Simulation summary

* NaTlNpTe3 (space group P2_1/m, No. 11): r2SCAN+rVV10 calculated minimum direct energy gap 0.45 eV
* CaO (space group P6_3/mmc, No. 194): r²SCAN volume per atom 13.8 Å³ per atom; vs measured: CaO (Fm-3m): volume = 13.95 Å³/atom (298 K, diffraction)
* MgNiCo3O8 (space group R-3m, No. 166): r2SCAN+U shifted to the HSE06 gap ordinary index n_o at 589 nm (E ⊥ c) 3.98, RI at 589 nm (along c) 2.47
* NaUVO5 (space group C2/c, No. 15): r2SCAN+U volume per atom 14.8 Å³ per atom
* ordered SrSe0.5S0.5 (space group R3m, No. 160): r2SCAN+rVV10 energy above the convex hull 101 meV atom⁻¹, cohesive energy per atom 4.75 eV atom⁻¹, density ρ 4.10 g/cm^3
* CaGa3 (space group P6_3/mmc, No. 194): r²SCAN number of electrons in occupied 4s states per Ga atom 1.2, centre of gravity of the occupied Ga 4s states with respect to the Fermi energy -5.54 eV, number of electrons in occupied 4p states per Ga atom 2.2, centre of gravity of the occupied Ga 4p states with respect to the Fermi energy -3.08 eV
* La2Pt2Cu (space group Immm): r²SCAN imaginary part of the dielectric constant due to interband transitions at 3 eV 12, imaginary part of the dielectric constant due to interband transitions at 5 eV 9.6
* MoInSn (space group Fddd): r²SCAN average interband ε₂ between 800 and 2500 nm 27
* SrCa2Cu6 (space group P6/mmm): r²SCAN stiffness matrix element C11 104 GPa, stiffness matrix element C12 51.7 GPa, stiffness matrix element C13 40.2 GPa, stiffness matrix element C33 59.2 GPa, stiffness matrix element C44 28.0 GPa
* Ti2Fe4Ga3 (space group P-3m1, No. 164): r²SCAN number of electrons in occupied 4p states per Ga atom 2.6, centre of gravity of the occupied Ga 4p states with respect to the Fermi energy -3.55 eV
* ScPt3Al2 (space group P6_3/mmc, No. 194): r²SCAN average interband ε₂ between 800 and 2500 nm 29
* Ba5Pb2I2 (space group Cmce, No. 64): r2SCAN+rVV10 average Bader charge of Ba 1.19 e, average Bader charge of Pb -2.07 e, average Bader charge of I -0.91 e